{"formula": "α-TiCl3", "sg": "R-3", "xc": "rev-vdW-DF2", "mean atomic volume [Å^3/atom]": 22.3, "experimental value": "volume = 24.04 Å³/atom (diffraction)"}
{"formula": "CuPt-ordered InP₀.₅As₀.₅", "sg": "R3m, No. 160", "xc": "PBE+D3(BJ)", "remark": "doubtful: it includes the strain energy of another functional's geometry", "ΔHf [eV/atom]": -0.18}
{"formula": "Si3C2Ge", "sg": "P3m1", "case": "neutral Si interstitial, 24-atom cell", "xc": "DFT (PBEsol)", "DOS near EF (about ±0.4 eV) [states/eV per atom]": 0.198}
{"formula": "Li₂SrGeS₄", "sg": "I-42m, No. 121", "xc": "DFT (PBEsol)", "mean atomic volume [Å^3/atom]": 20.4, "experimental value": "volume = 20.73 Å³/atom (293 K, diffraction)"}
{"formula": "L12 ScIr₃", "sg": "Pm-3m, No. 221", "xc": "PET-MAD-S 1.6 (machine-learned potential)", "mean atomic volume [Å^3/atom]": 15.1}
{"formula": "B32 NaTl(001) slab", "case": "9.6 Å thick film", "xc": "r2SCAN+SOC", "vacuum work function [eV]": 2.96}
{"formula": "zinc blende GaAs", "case": "substitutional Pb impurity at the Ga site (PbGa), 1/16 substitution", "xc": "DFT (PBEsol)", "remark": "doubtful", "substitution energy [eV]": 1.70}
{"formula": "SnPtS2Se2", "sg": "Pm", "xc": "PBE+D3(BJ)", "computed minimum direct band gap [eV]": 0.583}
{"formula": "Nb₂WVO₈", "sg": "Cmm2, No. 35", "xc": "AM05", "remark": "not the ground state", "DOS near EF (about ±0.4 eV) [states/eV per atom]": 0.395, "spin polarization P close to the Fermi level [%]": 12.23, "largest local magnetic moment (spin contribution) [Bohr magnetons]": 1.549}
{"formula": "La₅YO₉", "sg": "P3m1, No. 156", "case": "neutral La vacancy (VLa) (site 2 of 5), 45-atom host supercell", "xc": "DFT (PBEsol)", "total spin magnetic moment of the cell [Bohr magnetons]": 3, "largest local magnetic moment (spin contribution) [Bohr magnetons]": 0.241}
{"formula": "Ba₄Mg₂In₂SiGe₃", "sg": "Fmm2, No. 42", "xc": "PET-MAD-S 1.6 (machine-learned potential)", "mean atomic volume [Å^3/atom]": 31.1}
{"formula": "HfTe2", "sg": "P-3m1", "case": "sheet, 1 layer", "xc": "vdW-DF-cx", "remark": "doubtful: it includes the strain energy of another functional's geometry", "ΔHf [eV/atom]": -0.70}
{"formula": "ordered Sn₀.₇₅Ge₀.₂₅O₂", "sg": "C2/m, No. 12", "xc": "DFT-LDA", "computed widest DOS gap near the Fermi level EF [eV]": 0.689, "computed energy separation between the highest filled and lowest empty states [eV]": 0.689}
{"formula": "BaCd2Sb2", "sg": "P-3m1", "case": "neutral Cd interstitial, 30-atom cell", "xc": "DFT (PBEsol)", "maximum change in position of a host atom [Å]": 0.107}
{"formula": "YRu₂Si₂(100) slab", "sg": "I4/mmm, No. 139", "case": "6.2 Å thick film", "xc": "DFT (PBEsol)", "mean nearest-neighbour distance [Å]": 2.487, "film thickness t from the outermost nuclear positions [Å]": 4.162, "min. internuclear distance [Å]": 2.311}
{"formula": "HfNBr", "sg": "Pmmn, No. 59", "xc": "optB88-vdW", "mean atomic volume [Å^3/atom]": 21.3, "experimental value": "volume = 21.12 Å³/atom (diffraction)"}
{"formula": "VWS₂Se₂", "case": "substitutional Fe impurity at the W site (Fe_W) in a sheet, 25% Fe doping", "xc": "vdW-DF2", "remark": "doubtful", "DOS near EF (about ±0.4 eV) [states/eV per atom]": 0.317}
{"formula": "SrPbCl₄", "case": "(11-20)-oriented film, slab thickness ca. 8 Å, Miller indices {110} in the underlying cubic lattice, Ge substitution at the outermost Pb positions", "xc": "DFT (r2SCAN)", "E_vac − E_CBM [eV]": 3.09}
{"formula": "ordered AlP₀.₅As₀.₅(11-20) slab", "sg": "P3m1, No. 156", "case": "9.9 Å thick film", "xc": "DFT (PBE)", "mean nearest-neighbour distance [Å]": 2.383, "film thickness t from the outermost nuclear positions [Å]": 8.515, "min. internuclear distance [Å]": 2.317}
{"formula": "Ge₅Si", "sg": "Imm2, No. 44", "xc": "hybrid DFT (HSE06)", "computed band-gap energy [eV]": 0.99}
{"formula": "In₂AlGaS₆", "sg": "R3, No. 146", "xc": "r2SCAN+D4", "computed band-gap energy [eV]": 1.56}
{"formula": "In₂MnFeO₆", "sg": "P-6m2, No. 187", "case": "substitutional Sn impurity at the In site (SnIn), 12.5% Sn doping", "xc": "DFT (PBE)", "remark": "not the ground state", "DOS near EF (about ±0.4 eV) [states/eV per atom]": 0.217, "spin polarization P close to the Fermi level [%]": -46.75, "total spin magnetic moment of the cell [Bohr magnetons]": 34.02, "largest local magnetic moment (spin contribution) [Bohr magnetons]": 3.591}
{"formula": "half-Heusler HfNiSi(110) slab", "case": "8.1 Å thick film", "xc": "PET-OMat-S (machine-learned potential)", "surface energy per unit area [J m-2]": 2.22}
{"formula": "PdS₂", "case": "neutral Pd vacancy (VPd) in a sheet, supercell of 24 atoms, under sulfur-rich conditions", "xc": "vdW-DF2", "remark": "doubtful: it includes the strain energy of another functional's geometry", "formation enthalpy [eV]": 1.29}
{"formula": "fcc Cu(110) slab", "case": "7.6 Å thick film", "xc": "EAM (force field)", "surface energy per unit area [J m-2]": 1.48, "experimental value": "Cu (Fm-3m): mean surface energy = 1.78 J/m²"}
{"formula": "beta-NaFeO2-type ZnGeN₂(010) slab", "case": "9.7 Å thick film", "xc": "DFT (PBE)", "E_vac − E_CBM [eV]": 4.45}
{"formula": "Si2CGe", "sg": "P3m1", "case": "N substituting for C, 1 in 9", "xc": "DFT (r2SCAN)", "DOS near EF (about ±0.4 eV) [states/eV per atom]": 0.186}
{"formula": "Sn2SSe", "sg": "Pmn21", "case": "(100) surface, 4.1 Å film", "xc": "RPBE", "E_vac − E_CBM [eV]": 3.82}
{"formula": "β-Si₃N₄(0001) slab", "sg": "P6₃/m, No. 176", "case": "4.4 Å thick film", "xc": "DFT (PBEsol)", "mean nearest-neighbour distance [Å]": 1.669, "film thickness t from the outermost nuclear positions [Å]": 3.617, "min. internuclear distance [Å]": 1.612}
{"formula": "cubic SiP₂", "xc": "DFT (PBEsol)", "lattice constant a [Å]": 5.692, "experimental value": "a = 5.691 Å (diffraction)"}
{"formula": "Al₂B₃N₅(100) slab", "sg": "C2, No. 5", "case": "12.5 Å thick film", "xc": "DFT (PBE)", "IP [eV]": 5.60}
{"formula": "Ti2AgIn", "sg": "P4mm", "xc": "DFT-LDA", "lattice constant a [Å]": 3.283, "unit cell dimension c [Å]": 6.322}